Simulation summary

Calculations on Mg3CdS4 (Pmn21, orthorhombic) (temperature: 300, grain: 20) with Boltzmann equation in r2SCAN yield an average κL at 300 K (BTE, r2SCAN) of 8.67 W/m·K, a lowest directional κL at 300 K (r2SCAN, phonon BTE) of 7.62 W/m·K, a ratio of maximum to minimum directional lattice thermal conductivity at 300 K from the Boltzmann transport equation with the r2SCAN functional of 1.22, an average relative linewidth ⟨Γ/ω⟩ at 300 K from the r2SCAN phonon Boltzmann equation of 1.03 %, a fraction of the phonon thermal conductivity carried by interband tunneling at 300 K (r2SCAN BTE) of 2.26 % and a r²SCAN κl,avg at T = 300 K and grain size d = 20 nm of 2.53 W/m·K.

Calculations on Ge2S3 (C2/m, monoclinic) (temperature: 300) with Boltzmann equation in r2SCAN+rVV10 yield an average κL at 300 K (BTE, r2SCAN) of 1.92 W/m·K, a lowest directional κL at 300 K (r2SCAN, phonon BTE) of 0.70 W/m·K, a κL,max/κL,min (r2SCAN+vdW, 300 K) of 4.05, a mean relative phonon linewidth at 300 K (dispersion-corrected r2SCAN) of 1.6 % and a fraction of the phonon thermal conductivity carried by interband tunneling at 300 K (r2SCAN BTE) of 6.48 %.

With Boltzmann equation in r2SCAN, we obtain for GeSiO4 (P3121, trigonal) (temperature: 300) an average κL at 300 K (BTE, r2SCAN) of 6.48 W/m·K, a lowest directional κL at 300 K (r2SCAN, phonon BTE) of 4.97 W/m·K, a ratio of maximum to minimum directional lattice thermal conductivity at 300 K from the Boltzmann transport equation with the r2SCAN functional of 1.91, a mean fractional phonon linewidth ⟨Γ/ω⟩ at T = 300 K from r²SCAN of 1.5 % and a wave-like tunneling fraction of the lattice thermal conductivity at 300 K calculated with r2SCAN of 5.67 %.

With Boltzmann equation in r2SCAN, we obtain for rhombohedral iron(III) fluoride (temperature: 300, grain: 20) (remark: without scattering by spins) an average κL at 300 K (BTE, r2SCAN) of 5.71 W/m·K, a lowest directional κL at 300 K (r2SCAN, phonon BTE) of 4.96 W/m·K, a ratio of maximum to minimum directional lattice thermal conductivity at 300 K from the Boltzmann transport equation with the r2SCAN functional of 1.45 and a direction-averaged κL (r2SCAN, phonon BTE, 300 K, grain size 20 nm) of 3.75 W/m·K.

Experiment gives ZnS (F-43m) a thermal conductivity of 27 W/(m K) (300 K). With Boltzmann equation in r2SCAN, we obtain for zinc-blende ZnS (F-43m, cubic) (temperature: 300, grain: 1) an average κL at 300 K (BTE, r2SCAN) of 36.06 W/m·K, a lowest directional κL at 300 K (r2SCAN, phonon BTE) of 36.06 W/m·K, a ratio of maximum to minimum directional lattice thermal conductivity at 300 K from the Boltzmann transport equation with the r2SCAN functional of 1.00, an average relative linewidth ⟨Γ/ω⟩ at 300 K from the r2SCAN phonon Boltzmann equation of 1.78 %, a fraction of the phonon thermal conductivity carried by interband tunneling at 300 K (r2SCAN BTE) of 1.07 % and a direction-averaged κL (r2SCAN, phonon BTE, 300 K, grain size 1 nm) of 0.582 W/m·K.

With Boltzmann equation in r2SCAN, we obtain for CdIn2GeN4 (Pmn21, orthorhombic) (temperature: 300) an average κL at 300 K (BTE, r2SCAN) of 30.30 W/m·K, a lowest directional κL at 300 K (r2SCAN, phonon BTE) of 27.93 W/m·K, a ratio of maximum to minimum directional lattice thermal conductivity at 300 K from the Boltzmann transport equation with the r2SCAN functional of 1.14, an average relative linewidth ⟨Γ/ω⟩ at 300 K from the r2SCAN phonon Boltzmann equation of 0.54 % and a fraction of the phonon thermal conductivity carried by interband tunneling at 300 K (r2SCAN BTE) of 0.42 %.

With Boltzmann equation in r2SCAN, we obtain for Al5Sb3Te3 (Cm) (temperature: 300) an average κL at 300 K (BTE, r2SCAN) of 7.72 W/m·K, a κ_lat along the lowest-conductivity axis (T = 300 K, r²SCAN) of 4.39 W/m·K, a ratio of maximum to minimum directional lattice thermal conductivity at 300 K from the Boltzmann transport equation with the r2SCAN functional of 2.73, an average relative linewidth ⟨Γ/ω⟩ at 300 K from the r2SCAN phonon Boltzmann equation of 0.50 % and a fraction of the phonon thermal conductivity carried by interband tunneling at 300 K (r2SCAN BTE) of 0.65 %.

With Boltzmann equation in r2SCAN+rVV10, we obtain for Zn2TeS (I-42d, tetragonal) (temperature: 300) an average κL at 300 K (BTE, r2SCAN) of 13.89 W/m·K, a lowest directional κL at 300 K (r2SCAN, phonon BTE) of 13.87 W/m·K, a ratio of maximum to minimum directional lattice thermal conductivity at 300 K from the Boltzmann transport equation with the r2SCAN functional of 1.00, an average relative linewidth ⟨Γ/ω⟩ at 300 K from the r2SCAN phonon Boltzmann equation of 1.30 % and a fraction of the phonon thermal conductivity carried by interband tunneling at 300 K (r2SCAN BTE) of 1.00 %.